- Li₃BiTe₃ (R3c, No. 161): PET-MAD-S 1.6+D3(BJ) (machine-learned potential) formation energy from the elements -0.81 eV per atom
- L12 LaPb3 (Pm-3m), -2% biaxial strain in the (001) plane: r2SCAN crystal density 10.54 g cm⁻³, average nearest-neighbour interatomic distance 3.429 Å, minimum first-shell coordination distance d_min of La 3.429 Å, maximum distance from La to its first-shell neighbors 3.516 Å, (001) out-of-plane strain 2.881 %
- Zr3Te2S (R32), +1.6% biaxial strain in the (0001) plane: r2SCAN strain energy per atom 5.662 meV atom⁻¹, average in-plane stress (σ_xx + σ_yy)/2 (tensile > 0) 2.500 GPa
- InTe (Fm-3m), at 4 GPa: LDA mean atomic volume 26.4 Å³/atom [expt.: InTe (Fm-3m) at ambient pressure: volume = 29.22 Å³/atom (diffraction)]
- GeHfCSn (P3m1, No. 156): PBEsol mean atomic volume 20.1 Å³/atom
- Ba₂CuS₃ (P6̄, No. 174): PET-OMat-S (machine-learned potential) formation energy from the elements -1.13 eV per atom
- LaZr₃Si₄ (Pm, No. 6), -0.75% (001) biaxial strain: r2SCAN DOS near E_F (about ±0.2 eV) 0.422 states/eV per atom, strain energy per atom 1.356 meV atom⁻¹, average in-plane stress (σ_xx + σ_yy)/2 (tensile > 0) -1.492 GPa
- Ti₂CO₂ (I4̄m2, No. 119), uniaxially strained by +3% along [100]: PBE (remark: without LO-TO splitting) top zone-centre optical mode 707 cm^-1
- γ-Ge3N4 (Fd-3m): HSE06@PBE calculated bandgap 3.08 eV
- WGeSi (Cmmm, No. 65), +2.4% (001) biaxial strain: SevenNet-l3i5 (machine-learned potential) mean atomic volume 15.0 Å³/atom
- GeSi2O6 (C222), +0.5% uniaxial strain along [010]: PBEsol strain energy per atom 0.037 meV atom⁻¹, uniaxial stress (+ tensile, − compressive) 0.413 GPa
- Ti₃Nb₂Cr₃N₈ (Pm, No. 6): PBEsol mean atomic volume 9.3 Å³/atom
- Cu2S (P43212), -0.5% uniaxial strain along [110]: PET-OMat-S (machine-learned potential) mean atomic volume 14.8 Å³/atom [expt.: unstrained Cu2S (P43212): volume = 15.02 Å³/atom (diffraction)]
- GeSn₃ (P4̄m2, No. 115): PBEsol (remark: doubtful) DOS near E_F (about ±0.2 eV) 0.102 states/eV per atom
- Sn₃S₂Se₄ (Cm, No. 8): PET-OMat-S+D3(BJ) (machine-learned potential) G_VRH 18.62 GPa, polycrystalline Young's modulus (Hill) 47.42 GPa, E_rel (reference: C2/m ordering, 56% unlike pairs) 3.237 meV atom⁻¹, ν (Hill average) 0.274
- MoReSe₄ (P2₁/m, No. 11): r2SCAN+rVV10 DOS near E_F (about ±0.4 eV) 0.301 states/eV per atom
- tantalum(V) oxide (I4/mmm, No. 139), at p = 10 GPa: PBEsol mean atomic volume 17.7 Å³/atom [expt.: Ta2O5 (Pmmm) at ambient pressure: volume = 12.73 Å³/atom (diffraction)]
- zinc-blende gallium(III) nitride: GW (G0W0@PBE) calculated bandgap 2.60 eV [expt.: band gap = 3.3 eV (zincblende, direct)]
- zinc-blende SiGe (F-43m): GW (G0W0@LDA) calculated bandgap 0.97 eV [expt.: Si0.5Ge0.5 (alloy, amorphous): optical gap = 1.45 eV (film, hydrogenated a-Si,Ge:H, about 50 at.% Ge, glow discharge, Tauc plot)]
- Ta₃SbO₁₀ (Pmm2, No. 25): HSE06@PBE calculated minimum direct energy gap 3.233 eV
- Li₂FeCuO₄ (I4̄m2, No. 119): PBEsol total magnetic moment per atom 0.48 μB/atom
- PdNi₃Si₄ (Pm, No. 6), uniaxially strained by +0.5% along [100]: PBE lattice parameter along the a axis 5.338 Å, lattice parameter b 3.357 Å, c-axis lattice parameter 5.797 Å, crystal density 6.311 g cm⁻³, average nearest-neighbour interatomic distance 2.323 Å, minimum first-shell coordination distance d_min of Ni 2.261 Å
- hexagonal tungsten mononitride (P6̄m2, No. 187): PBEsol DOS near E_F (about ±0.2 eV) 0.495 states/eV per atom, mean Fermi speed 7.278 10⁵ m/s, G_VRH 182.3 GPa, polycrystalline Young's modulus (Hill) 476.3 GPa, elastic stiffness coefficient c11 696.3 GPa, elastic stiffness coefficient c12 212.9 GPa [expt.: WN (phase not stated): Young's modulus = 390 GPa (single crystal)]
- Ni2In-type Cu₂In, at p = 2.5 GPa: PBEsol mean atomic volume 14.4 Å³/atom
- Nb₂Se₃Te, sheet, under an in-plane biaxial strain of +2%: rev-vdW-DF2 (remark: doubtful) work function 5.66 eV
- lead selenite, sheet: PBE0@PBE electron affinity χ 1.52 eV
- RbAgAu6S4 (Cm), -2% uniaxial strain along [010]: PET-OMat-S (machine-learned potential) strain energy per atom 5.435 meV atom⁻¹, uniaxial stress (+ tensile, − compressive) -3.145 GPa
- WMoN2 (P-3m1), +0.8% biaxial strain in the (10-10) plane: MACE-MPA-0 (machine-learned potential) mean atomic volume 10.1 Å³/atom
- ScInN₂ (C2/m, No. 12): SevenNet-l3i5 (machine-learned potential) formation energy from the elements -0.82 eV per atom
- SnTiWTe₆ (Cm, No. 8): PBE crystal density 6.993 g cm⁻³, average nearest-neighbour interatomic distance 2.790 Å, lattice parameter along the a axis 15.56 Å, lattice parameter b 3.738 Å, c-axis lattice parameter 9.525 Å, conventional unit cell angle β 107.0 degrees
- h-boron nitride (P6₃/mmc, No. 194), +1% (0001) biaxial strain: GW (G0W0@PBE) calculated bandgap 4.80 eV [expt.: unstrained BN (hexagonal, P63/mmc): band gap = 6.4 eV (approximate)]
- Au₂CoAl (P3m1, No. 156), at p = 2.5 GPa: EAM (force field) (remark: doubtful: it relaxed to a cell whose proportions differ from the given one's by over 8%) mean atomic volume 15.3 Å³/atom